First-principles data

| formula | symmetry | case | measured | theory | remark | result |
|---|---|---|---|---|---|---|
| La2MgRuO6 | P21/c | bands: pbesol, kelvin: 600 | - | PBEsol+DMFT on the frontier bands at 600 K, paramagnetic | - | paramagnet's gap by DMFT on the frontier bands 1.9 eV; paramagnet's lasting local moment along one axis by DMFT on the frontier bands 2 μB; instantaneous local moment along one axis by DMFT on the frontier bands 2 μB |
| HfBr₂Cl | Amm2, no. 38 | - | - | HSEsol | - | formation energy -1.62 eV/atom |
| MoUC | R-3m, no. 166 | - | - | r2SCAN | - | formation energy 0.04 eV/atom |
| CsKF2 | Fd-3m | - | - | r2SCAN | - | formation energy -2.87 eV/atom |
| In₂ZnRbP₃ | P3m1, no. 156 | - | - | r2SCAN | - | volume 25.6 Å³/atom |
| Sn₂MgF₆ | P2₁/c, no. 14 | - | - | the RPA on the volume (on PBEsol's orbitals) | - | volume by the RPA 17.28 Å³ per atom |
| NiCs₂As₂ | Cmcm, no. 63 | temperature: 600, doping: 20 | - | r2SCAN | - | conductivity mass with 10²⁰ electrons per cm³ at 600 K 1.05 mₑ; complexity factor with 10²⁰ electrons per cm³ at 600 K 3.2; peak power factor with electrons at 600 K for 10 fs 37.5 μW/(cm K²); peak power factor with electrons at 600 K for 10 fs along the best axis 72.6 μW/(cm K²); ratio of the best axis's peak power factor with electrons at 600 K to the worst axis's at that doping 8.3; conductivity mass with 10²⁰ holes per cm³ at 600 K 4.86 mₑ |
| Cr4FeB3 | I4/mcm | - | - | r2SCAN | - | density 6.78 g/cm³; cohesive energy 4.93 eV/atom; states at Fermi level 0.479 per eV per atom |
| Ca2CoFeO6 | R-3 | - | - | r²SCAN+U | - | largest atomic moment 3.08 μB; magnetisation 0.77 T; lead of parallel spins over the best other order 23 meV per magnetic atom |
| Ba2Ca2Fe4O9 | I4/mmm | transition: Néel | - | r²SCAN fit to orders, mean field | - | mean-field Néel temperature by the fit to orders 993 K |
| monoclinic gallium(III) sulfide | - | - | band gap = 3.4 eV | HSE06 | - | calculated least direct gap 2.99 eV |
| PdFe₆LiN₂ | P4₂/mmc, no. 131 | - | - | r2SCAN | - | formation energy -0.16 eV/atom |
| LuCuB5O10 | Ibam | - | - | r2SCAN | the magnetic order is undecided | largest atomic moment 0.71 μB; magnetisation 0.07 T; lead of parallel spins over the best other order 0.0 meV per magnetic atom |
| Cr₃MnNaS₆ | C2, no. 5 | - | - | r2SCAN | - | density 3.59 g/cm³; energy above competing phases 45 meV/atom; cohesive energy 4.08 eV/atom |
| MnFeO3(OH) | Pc | - | - | r²SCAN+U | - | formation energy -1.63 eV/atom |
| Be₂MgAs₂ | P-3m1, no. 164 | - | - | diffusion Monte Carlo on cohesion (with LDA's fixed nodes) | - | cohesive energy by diffusion Monte Carlo 3.23 eV per atom |
| BaCrSi2O6 | I4/mmm | - | - | r²SCAN+rVV10 | - | formation energy -2.97 eV/atom |
| MgNa₆Se₃S | P6₃mc, no. 186 | gap: HSE06, wavelength: 589, thickness: 500 | - | r²SCAN+rVV10 with independent particles and HSE06's gap, at 589 nm | - | refractive index at 589 nm, if that lies below the direct gap 2.05; birefringence at 589 nm, if that lies below the direct gap 0.015 |
| Pr3Pt3Bi4 | I-43d | compare: mixture | - | RPBE against the same mixture | - | energy in RPBE above the mixture of its competing phases 65 meV per atom |
| RuNiKO₄ | P-1, no. 2 | - | - | PBE+U | - | volume 14.5 Å³/atom |
| Tl5Tm2Bi3Te10 | Cmcm | - | - | HSE06 | 4f levels left out | calculated band gap 1.13 eV |
| LuLaS₃ | Pnma, no. 62 | - | - | r2SCAN | - | density 5.59 g/cm³; energy above competing phases -13 meV/atom; cohesive energy 5.87 eV/atom |
| ScNbN2 | P63/mmc | - | - | PBE | - | magnetic moment 0.00 μB/atom |
| Fe₄LaNaP₄ | P4/mmm, no. 123 | - | - | r²SCAN+rVV10 | - | formation energy -0.67 eV/atom |
| AlNiS₂ | Cmmm, no. 65 | - | - | r2SCAN | - | density 3.34 g/cm³; energy above competing phases 70 meV/atom; cohesive energy 4.38 eV/atom |
| BiO₂ (bismuth dioxide) | P4₂/mnm, no. 136 | - | - | a Pourbaix diagram (r²SCAN, with tabulated energies of ions and oxides) | - | largest driving force to decompose in water at pH 2 from 0.9 to 1.5 V 0.26 eV per atom |
| montroydite (mercuric oxide) | Pnma, no. 62 | - | band gap = 2.2 eV | HSE06 | - | calculated band gap 2.47 eV |
| MnCdCl₄ | Fdd2, no. 43 | - | - | a study of an altermagnet's splitting in HSE06 (with r²SCAN+U's k-mesh correction) | - | mean altermagnetic splitting in HSE06 0.053 eV |
| Li₆GeCN₂ | Imm2, no. 44 | - | - | r²SCAN+rVV10 | - | density 2.83 g/cm³; energy above competing phases 316 meV/atom; cohesive energy 3.35 eV/atom |
| SrCa2Zn3Pb3 | P3m1 | - | - | r2SCAN | - | magnetic moment 0.00 μB/atom |
| CdNa₂O₂ | P2₁/c, no. 14 | - | - | r2SCAN | - | formation energy -1.33 eV/atom |
| KAl(CO₃)(OH)₂ (potassium aluminum carbonate hydroxide) | Cmcm, no. 63 | - | - | HSE06 | - | magnetic moment 0.00 μB/atom |